DFT results

According to DFT (PBEsol), Al2GaSb3 (P3m1, trigonal) has a bulk modulus of 54 GPa.

At the r2SCAN meta-GGA level, Fe7InCN (P4/nmm) (remark: doubtful: it includes the strain energy of another functional's geometry) shows a formation energy of 0.1 eV per atom.

At the RPA@r2SCAN level, ordered Sn0.5Si0.5O2 (Cmmm, orthorhombic) shows a formation energy of -2.3 eV per atom.

According to HSE06 hybrid DFT, Pb4Se3SrTe2 (Cm, monoclinic) (constrained to the CaPb4Te2Se3 lattice) has a calculated smallest direct gap of 1.548 eV.

At the DFT (PBEsol) level, AsIn6N2P3 (P3m1, trigonal) shows a bulk modulus of 73 GPa.

According to DFT (PBEsol), Ga2La3Rh2Zn (Amm2, orthorhombic) has a density of states within about 0.4 eV of the Fermi level of 0.768 states/eV per atom.

According to PBEsol+DMFT, CoHf4Ru3 (Pmmm, orthorhombic) (constrained to the Hf4Fe3Co lattice) has a largest lasting moment of a d shell in the paramagnet of 0.406 μB, a largest instantaneous moment of a d shell of 1.458 μB and a mass enhancement of the quasiparticles of 1.335.

At the r2SCAN+D3(BJ)+SOC level, S4Se4TaW3 (Imm2, orthorhombic) shows a calculated band gap of 0.0 eV.

At the MACE-MPA-0 (machine-learned potential) level, Pt2Mo-type VNi2 (Immm) (+4.5% shear strain between [010] and [100]) shows an energy relative to the unstrained cell of 8.911 meV/atom and a shear stress of 5.483 GPa.

At the r2SCAN meta-GGA level, AuCu6In (P-6m2) shows a calculated band gap of 0.0 eV.

According to r2SCAN meta-GGA, MoSe6Ti3 (R-3, rhombohedral) has a magnetic moment of 0.3 μB per atom.

At the SG4 level, Ca5Bi2OSe (P4/mmm) shows an electron effective mass of 0.19 electron masses.

At the r2SCAN+D3(BJ) level, C7H13Cl2N (P212121) (at 0.5 GPa) shows a longest distance from N to its first shell of neighbours of 1.060 Å and a change in volume of -3.640 %.

At the rev-vdW-DF2 level, CoNi2Pd3 (R32, rhombohedral) (remark: doubtful: it includes the strain energy of another functional's geometry) shows a formation energy of 0.1 eV per atom.

At the HSE06 hybrid DFT level, Ag2SnTl3Zr2 (Fmmm, orthorhombic) shows a formation energy of -0.1 eV per atom.

According to HSE06+D3(BJ), Mo2NbS3Se3 (P3m1, trigonal) (remark: doubtful: it includes the strain energy of another functional's geometry) has a formation energy of -0.9 eV per atom.

According to HSEsol, beta-HgS (F-43m) (remark: doubtful: it includes the strain energy of another functional's geometry) has an energy relative to the P3221 structure of -21.37 meV/atom.

According to DFT (PBEsol), Fe2Se6Sr (P-31m, trigonal) has a density of 5.517 g/cm³, a mean distance to the nearest neighbour of 2.437 Å, a lattice constant a of 6.497 Å and a mean distance from the Se site to its 2 nearest neighbours of 2.349 Å.

At the HSE06 hybrid DFT level, Al3Ca3Ge2NbO14 (P321, trigonal) (constrained to the Ca3Al3Si2NbO14 lattice) (remark: doubtful) shows an electron effective mass of 2.48 electron masses.

At the DFT (PBEsol) level, Al3AsInSb3 (Amm2, orthorhombic) (remark: without LO-TO splitting) shows a highest zone-center phonon of 338 cm⁻¹.

At the DFT (PBEsol) level, Ba3SiO5 (I4/mcm) shows a volume of 16 Å³ per atom. In experiments on it, the volume is 16.62 Å³/atom (diffraction).

At the SCAN+rVV10 level, La8AsP3Sb4 (I4/mmm) (on the lattice of Y8AsP3Sb4) shows a density of states within about 0.4 eV of the Fermi level of 0.154 states/eV per atom.

According to v2-sregTM, MoRu6 (C2/m, monoclinic) (-2.4% (001) biaxial strain) has a calculated band gap of 0.0 eV.

According to HSE06 hybrid DFT, CaLi (Pm-3m, cubic) has a density of states within about 0.2 eV of the Fermi level of 0.666 states/eV per atom, a mean Fermi velocity of 7.554 10⁵ m/s, a shear modulus (Hill average) of 8.17 GPa, a Young's modulus (Hill average) of 21.00 GPa, an elastic constant C11 of 23.54 GPa and an elastic constant C12 of 12.69 GPa.